Calculated properties

[r2SCAN meta-GGA] rhombohedral Mg2In3 in No. 166 (remark: doubtful): near-Fermi-level density of states (DOS, window half-width ≈ 0.2 eV) = 0.340 states/eV per atom
[HSE06 hybrid DFT] tetragonal Ta8CoSi3 in No. 89: polycrystalline longitudinal sound velocity = 5.484 km/s, aggregate shear-wave velocity VS = 3.136 km/s, Debye characteristic temperature from elastic data = 412.8 K
[DFT (PBEsol)] LiTiRhGe in F-43m: calculated band-gap energy = 1.09 eV
[DFT (PBEsol)] hexagonal CrN in No. 187, in the MoN lattice: near-Fermi-level density of states (DOS, window half-width ≈ 0.2 eV) = 0.884 states/eV per atom, mean magnitude of the group velocity on the Fermi surface = 2.736 10⁵ m/s, degree of spin polarisation around EF = -7.49 %, maximum atom-resolved spin moment = 0.294 μ_B; vs expt.: unstrained CrN (phase not stated): ordered moment 2.36 μB (for Cr, 4.2 K, low-temperature distorted phase, neutron diffraction)
[r2SCAN+rVV10] orthorhombic ScTiFe2Re2 in No. 44 (remark: doubtful): near-Fermi-level density of states (DOS, window half-width ≈ 0.4 eV) = 0.665 states/eV per atom, degree of spin polarisation around EF = 17.88 %, maximum atom-resolved spin moment = 2.499 μ_B
[HSE06 hybrid DFT] trigonal GaAl7N8 in No. 156: calculated smallest direct gap = 4.884 eV
[MN15-L] hexagonal CsBC in No. 187: near-Fermi-level density of states (DOS, window half-width ≈ 0.2 eV) = 0.062 states/eV per atom
[HSE06 hybrid DFT] tetragonal Sc2S in No. 139: lowest zone-centre optic mode frequency (negative when imaginary) = 124.2 cm⁻¹
[r2SCAN meta-GGA] triclinic TaVO5 in No. 2: volume per atom = 11.1 Å^3/atom; vs expt.: TaVO5 (Pnma): volume 16.19 Å³/atom (diffraction)
[DFT-LDA] orthorhombic SnSi4C2Ge3 in No. 44: near-Fermi-level density of states (DOS, window half-width ≈ 0.2 eV) = 0.136 states/eV per atom
[r2SCAN meta-GGA] rhombohedral Hg7S5Te2 in No. 160: volume per atom = 28.6 Å^3/atom
[r2SCAN+D3(BJ)] orthorhombic BaTiF6 in No. 67, in the BaZrF6 lattice: calculated band-gap energy = 4.40 eV
[PET-OMat-S (machine-learned potential)] LiScTe2 in P3m1 (remark: without LO-TO splitting): highest Γ-point phonon frequency = 320 cm⁻¹
[DFT (PBEsol)] monoclinic In3SbS3 in No. 8 (remark: without LO-TO splitting): highest Γ-point phonon frequency = 334 cm⁻¹
[MS0] trigonal In4P3As in No. 156: volume per atom = 26.6 Å^3/atom
[DFT (PBEsol)] orthorhombic CN in No. 58, +1% biaxial strain parallel to (010): lowest zone-centre optic mode frequency (negative when imaginary) = 268.9 cm⁻¹, average κL at room temperature = 446.4 W/mK, directionally averaged lattice thermal conductivity at room temperature without isotope scattering = 455.9 W/mK